At the HSE06@PBE level, the KTlBr2 (11-20) surface (space group P-3m1) (9.0 Å film) shows a calculated lowest direct band-gap energy E_dir of 4.056 eV.

According to GLLB-SC, InAlAsP (space group P3m1) has a calculated lowest direct band-gap energy E_dir of 2.198 eV.

Experimentally, WS2 (P63/mmc) has a smallest direct gap of 1.97 eV (spectroscopic ellipsometry). According to HSE06@PBE, 2H-WS2 (space group P63/mmc) has a calculated lowest direct band-gap energy E_dir of 2.322 eV.

According to GLLB-SC, a sheet of SnPtS3Se (space group Pm) (1 layer) has a calculated lowest direct band-gap energy E_dir of 2.408 eV.

According to hybrid DFT (HSE06), the TiSnS4 (110) surface (space group Imma) (7.5 Å film) has a calculated lowest direct band-gap energy E_dir of 1.403 eV.

According to DFT (r2SCAN), the Al2CS (11-20) surface (space group R3m) (6.9 Å film) has a calculated lowest direct band-gap energy E_dir of 1.515 eV.

As measured, bulk CdTe (β, F-43m) has a band gap of 1.44 eV (300 K). At the PBE0@PBE level, the (110) surface of zinc-blende CdTe (space group F-43m) (16.1 Å film) shows a calculated lowest direct band-gap energy E_dir of 2.566 eV.

At the revPBE level, the ordered ZnS0.5Te0.5 (11-20) surface (space group P3m1) (8.1 Å film) shows a calculated lowest direct band-gap energy E_dir of 2.062 eV.

At the vdW-DF-cx level, a sheet of WMoTe4 (space group Cm) (2 layers) shows a calculated lowest direct band-gap energy E_dir of 1.028 eV.

In experiments on bulk PbS0.5Se0.5 (alloy, Fm-3m), the band gap is 0.33 eV (300 K). At the hybrid DFT (HSE06) level, the ordered PbS0.5Se0.5 (11-20) surface (space group R-3m) (10.6 Å film) shows a calculated lowest direct band-gap energy E_dir of 0.473 eV.

In the lab, bulk CdCl2 (R-3m) shows a band gap of 6.4 eV (single crystal, near-normal-incidence reflectance). According to HSE06@PBE, a 2D sheet of CdCl2 (space group R-3m) (4 layers) has a calculated lowest direct band-gap energy E_dir of 4.917 eV.

Experiment gives PbO (P4/nmm) a smallest direct gap of 2.84 eV (300 K, optical absorption). According to HSE06@PBE, PbO (space group Pmn21) has a calculated lowest direct band-gap energy E_dir of 2.675 eV.

Experimentally, bulk TiS3 (P21/m) has a band gap of 0.9 eV (77 K, photocurrent spectroscopy). According to r²SCAN+D3(BJ), a sheet of TiS3 (space group P21/m) (3 layers) has a calculated lowest direct band-gap energy E_dir of 0.499 eV.

As measured, bulk SnS2 (CdI2 type, P-3m1) has a smallest direct gap of 2.88 eV (single crystal, forbidden direct transitions, optical absorption). At the DFT-LDA level, a sheet of 2H-SnS2 (space group P-3m1) (1 layer) shows a calculated lowest direct band-gap energy E_dir of 1.668 eV.

In the lab, bulk Ga2O3 (β, C2/m) shows a smallest direct gap of 4.9 eV (ARPES). At the revPBE+D3(BJ) level, the (100) surface of beta-Ga2O3 (space group C2/m) (6.0 Å film) shows a calculated lowest direct band-gap energy E_dir of 2.359 eV.

At the rev-vdW-DF2 level, Hf3Se5S (space group P31m) (remark: doubtful: the k-points may have missed a band edge, or a crossing of bands) shows a calculated lowest direct band-gap energy E_dir of 1.306 eV.